DFT results

Q: What does EAM (force field) give for Al5Cu3 (Pmmm)?
A: The cell volume per atom is 15.1 Å3/atom.

Q: What does DFT-HSE06 give for CdGeBr4 (C2/m)?
A: The calculated band gap is 3.31 eV.

Q: What does MACE-MPA-0 (machine-learned potential) give for CsGeO6Br (P312) (on the lattice of CsGeO6I)?
A: The Hill shear modulus is 13.26 GPa, the VRH Young's modulus is 34.95 GPa, the elastic modulus C11 is 94.25 GPa, the elastic modulus C12 is 45.24 GPa, the elastic modulus C13 is 3.47 GPa and the elastic modulus C33 is 39.73 GPa.

Task: estimate the DFT (LDA) result for ZrGe2 (P6222).
Answer: electronic density of states near the Fermi level (within about 0.2 eV) 0.399 states/eV per atom

Q: What does DFT-PBEsol give for TiAlAgO4 (I-4) (remark: doubtful)?
A: The harmonic average of the effective mass of holes over crystal directions is 3.596 m_e.

Q: What does TPSS give for ordered CsZnSb0.5P0.5 (P-6m2) (with the lattice vectors of Cs2Zn2AsP)?
A: The calculated band gap is 0.00 eV.

Task: estimate the DFT-HSE06 result for BeCdHgSe3 (Cm).
Answer: calculated band gap 1.48 eV

Task: estimate the MACE-MPA-0 (machine-learned potential) result for Rh2V3 (C2/c).
Answer: cell volume per atom 13.8 Å3/atom

Q: What does DFT (LDA) give for ordered MoSSe0.5Te0.5 (P3m1) (-1% equibiaxial strain in (0001))?
A: The CBM effective mass is 0.56 m_e.

Task: estimate the DFT (LDA) result for Ti3GeO (Pm-3m).
Answer: electronic density of states near the Fermi level (within about 0.2 eV) 1.680 states/eV per atom and largest on-site spin moment 0.000 Bohr magnetons

Task: estimate the DFT-PBEsol result for CoPt4Ni3 (I4/mmm).
Answer: formation energy -0.09 eV/atom

Q: What does EAM (force field) give for Au2Cu (Cmmm)?
A: The cell volume per atom is 14.9 Å3/atom.

Q: What does DFT-HSE06 give for TaHf4Se5Te5 (P3m1)?
A: The electronic density of states near the Fermi level (within about 0.4 eV) is 0.172 states/eV per atom.

Task: estimate the revTPSS result for BaYCuNiO5 (P4mm) (remark: doubtful: it includes the strain energy of another functional's geometry).
Answer: formation energy -1.98 eV/atom

Task: estimate the rev-vdW-DF2 result for PtSn2VS8 (P-3m1) (collinear AFM, moments changing sign from one (10-10) plane to the next).
Answer: net magnetic moment μ 0.00 Bohr magnetons per atom

Q: What does DFT-PBEsol give for V3NbHf2N6 (P3m1)?
A: The electronic density of states near the Fermi level (within about 0.4 eV) is 0.628 states/eV per atom.

Q: What does MACE-MPA-0 (machine-learned potential) give for Ti4EuBa3O10 (I4/mmm)?
A: The elastic modulus C44 is 51.21 GPa, the Poisson's ratio ν_H in the Hill approximation is 0.285, the longitudinal wave velocity of the polycrystalline aggregate is 5.810 km s⁻¹, the speed of sound (shear waves, polycrystal) is 3.188 km s⁻¹ and the θ_D from elastic constants is 431.4 K.

Q: What does DFT-r2SCAN give for Ni5Pt2Fe2Mn (P4/mmm)?
A: The electronic density of states near the Fermi level (within about 0.2 eV) is 0.921 states/eV per atom, the electron spin polarization in an energy window around E_F is -56.76 % and the largest on-site spin moment is 3.637 Bohr magnetons.

Q: What does rVV10 give for Sn2MnSe3S3 (Cm)?
A: The calculated density is 4.877 g/cm3, the mean nearest-neighbour (NN) spacing is 2.552 Å, the cell length a is 13.40 Å, the b-axis lattice constant is 3.726 Å, the length of lattice vector c is 8.754 Å and the β angle of the conventional unit cell is 103.0 deg.

Q: What does DFT-PBEsol give for Sn2Cu2AgNi3 (R3m)?
A: The electronic density of states near the Fermi level (within about 0.2 eV) is 0.469 states/eV per atom.

Q: What does HSE06+D3(BJ) give for C12H4Cl4S4 (P21/c) (at 3 GPa)?
A: The calculated minimum direct band gap is 3.247 eV and the harmonic average of the effective mass of holes over crystal directions is 3.904 m_e.

Task: estimate the DFT-HSE06 result for orthorhombic tridymite (SiO2) (C2221).
Answer: calculated minimum direct band gap 7.418 eV
Experiment gives SiO2 (P42/mnm) an optical gap of 8.75 eV (single crystal, 290 K, optical absorption threshold).

Task: estimate the DFT-PBEsol result for InMoF6 (Fm-3m).
Answer: calculated band gap 0.45 eV

Q: What does DFT-PBEsol give for PtNbTa (P4/nmm)?
A: The incompressibility is 228 GPa.